Simulation summary

## rhombohedral Ni2 Se1 Y2 (R-3m)
HSE results
calculated electronic band gap: 0.0 eV

## rhombohedral Co1 Ni1 Si3 Ta1 (R3m), (11-20) face, film 7.7 angstroms in thickness
HSE results
calculated electronic band gap: 0.0 eV

## rhombohedral Mg4 Pt1 Si2 (R-3m), (11-20) face, film 8.8 angstroms in thickness
MVS results
calculated electronic band gap: 0.0 eV

## hexagonal Ta1 Ti2 (P6/mmm), (10-11) face, film 11.3 angstroms in thickness
HSE results
calculated electronic band gap: 0.0 eV

## PdCu4Ni2 (P-1)
HISS results
calculated electronic band gap: 0.0 eV

## monoclinic C2 Hf8 N3 (C2/m)
HISS results
calculated electronic band gap: 0.0 eV

## Al3 Co2 Pt1, (110) slab, slab thickness of about 8 Å, indexed in the ordered cell, Al atoms nearest the surface replaced with Ru
PBEsol+DMFT results
calculated electronic band gap: 0.0 eV

## hexagonal Al3 Ir1 (P6$_3$/mmc), (0001) face, film 15.5 angstroms in thickness
rMS-RPBEl results
calculated electronic band gap: 0.0 eV

## trigonal MgI$_2$ (magnesium iodide) (P3m1), isolated sheet, 4 monolayers
PBEsol+D3(BJ) results
calculated electronic band gap: 3.8 eV

## orthorhombic Ag2 Hg1 I2 Se1 (Cmc2$_1$)
HSE results
calculated electronic band gap: 2.2 eV

## orthorhombic Ag1 Cs3 F4 (Immm)
GGA-PBEsol results
calculated electronic band gap: 2.2 eV

## monoclinic Al6 Ti1 (C2/m)
HSE results
calculated electronic band gap: 0.0 eV

## Cu3AgIn4Te8 (Cm)
HSE results
remark: doubtful
calculated electronic band gap: 0.2 eV

## YCo2Ga2 (P4/nmm), (100) surface, 4.0 Å film
HSE results
calculated electronic band gap: 0.0 eV

## orthorhombic Cd2 F5 K1 (Immm), (100) face, film 8.7 angstroms in thickness
HISS results
calculated electronic band gap: 6.2 eV

## monoclinic Se1 Sn2 Ta1 Te7 V1 (Pm)
HSE06+D3(BJ) results
calculated electronic band gap: 0.0 eV

## tetragonal Ag3 Au4 Pd1 (I4/mmm), (100) face, film 6.1 angstroms in thickness
vdW-DF-cx results
calculated electronic band gap: 0.0 eV

## orthorhombic I1 O2 Pb1 Sb1 (Cmcm), (100) face, film 8.6 angstroms in thickness
HSE results
calculated electronic band gap: 2.2 eV
measured: bulk I1 O2 Pb1 Sb1 (alloy, I4/mmm): band gap 2.48 eV (UV/Vis diffuse reflectance)

## orthorhombic Au1 Hf1 N1 (Pmmn), (010) face, film 10.1 angstroms in thickness
r²SCAN results
calculated electronic band gap: 0.0 eV

## hexagonal Au2 La3 Mg3 Pd1 (P-62m)
HSE results
calculated electronic band gap: 0.0 eV

## tetragonal Cd1 Hg1 Te2 (I-42d), (110) face, film 13.8 angstroms in thickness
EV93 results
calculated electronic band gap: 1.0 eV

## monoclinic Re1 S4 Se2 W2 (Cm), isolated sheet, 1-layer slab
HSE06+D3(BJ) results
calculated electronic band gap: 0.0 eV

## rhombohedral V7 W6 (R-3m), (10-11) face, film 8.4 angstroms in thickness
HSE results
calculated electronic band gap: 0.0 eV

## hexagonal Al3 Mn1 Sc3 Si2 (P-62m), (10-10) face, film 11.4 angstroms in thickness
HSE results
remark: not the ground state
calculated electronic band gap: 0.0 eV

## rhombohedral C3 Lu1 N6 Sc1 (R3)
HSE12s results
calculated electronic band gap: 4.8 eV

## monoclinic MgWO$_4$ (magnesium tungstate) (C2/c), isolated sheet, 2 monolayers
HSE06+D3 results
calculated electronic band gap: 5.6 eV
measured: bulk MgWO4 (P2/c): band gap 4.95 eV (77 K, excitation threshold of thermally stimulated luminescence)

## Au2 Cu2 Pd1 Zn2, (001) slab, slab thickness of about 12 Å, indexed in the ordered cell, Au atoms nearest the surface replaced with Ag
HSE results
calculated electronic band gap: 0.0 eV

## monoclinic F1 O2 S1 Tl1 (P2$_1$/m)
HSE results
calculated electronic band gap: 5.1 eV

## monoclinic Ba1 O3 Rh1 Sr1 (C2/m)
HSE results
calculated electronic band gap: 0.0 eV

## SmTl (Pm-3m)
GGA-PBEsol results
calculated electronic band gap: 0.0 eV

## tetragonal Ag1 Al3 Y4 (P4/mmm), (110) face, film 12.6 angstroms in thickness
DFT-LDA results
calculated electronic band gap: 0.0 eV

## monoclinic Mn1 P4 Ru1 (P2/m)
r²SCAN results
calculated electronic band gap: 0.0 eV